Benchmark for NdNi2Sn2 (I4/mmm)

Volume. Calculations give 20.2 Å³/atom with r²SCAN. In the lab it is 19.69 Å³/atom (diffraction).